Calculated properties

| compound | space group | system | functional | remark | result | measured |
|---|---|---|---|---|---|---|
| CsRbAs2F8 | C2 | - | MS0 | - | formation energy from the elements -2.41 eV atom⁻¹ | - |
| Rb2KTeH | P4/mmm, No. 123 | - | DD-PBE0 | - | computed minimum vertical band gap 4.338 eV | - |
| In5As3SO2 | Pmm2, No. 25 | uniaxial strain ∥ [100]: -0.8% | PET-OMat-S (machine-learned potential) | without LO-TO splitting | top zone-centre optical mode 469 1/cm | - |
| ScRh2PtB | P4/mmm, No. 123 | - | SCAN | - | formation energy from the elements -0.92 eV atom⁻¹ | - |
| In3Ga2N4As | R3m, No. 160 | uniaxial strain ∥ [0001]: +1.5% | GGA-PBEsol | without LO-TO splitting | top zone-centre optical mode 628 1/cm | - |
| TaMo5 | P2/m, No. 10 | uniaxial strain ∥ [100]: +2% | GGA-PBEsol | doubtful: it relaxed to a cell whose proportions differ from the given one's by over 8% | density of states within about 0.2 eV of the Fermi energy 0.508 states/eV per atom; strain energy 5.570 meV/atom; uniaxial stress (+ tensile, − compressive) 5.559 GPa | - |
| Ga3P2As | I-4m2, No. 119 | (001) biaxial strain, ε = -2% | PET-OMat-S (machine-learned potential) | without LO-TO splitting | top zone-centre optical mode 364 1/cm | - |
| VSn3Se8 | P2/m | - | r²SCAN | doubtful: it includes the strain energy of another functional's geometry | formation energy from the elements -0.48 eV atom⁻¹ | - |
| Zr3W3Ge2Si | P-62m, No. 189 | - | GGA-PBEsol | without LO-TO splitting | top zone-centre optical mode 434 1/cm | - |
| InTiF5 | Imm2, No. 44 | - | r²SCAN | - | mean clamped-ion dielectric constant 2.938; long-wavelength index of refraction (isotropic average) 1.714 | - |
| TaTe4 | P4/mcc | +0.8% uniaxial strain along [001] | HISS+SOC | - | strain energy 0.558 meV/atom; uniaxial stress (+ tensile, − compressive) 0.785 GPa | - |
| Ni2In3 | P-3m1, No. 164 | - | GGA-PBEsol | - | formation energy from the elements -0.20 eV atom⁻¹ | formation enthalpy -104 kJ/mol (at 298 K) |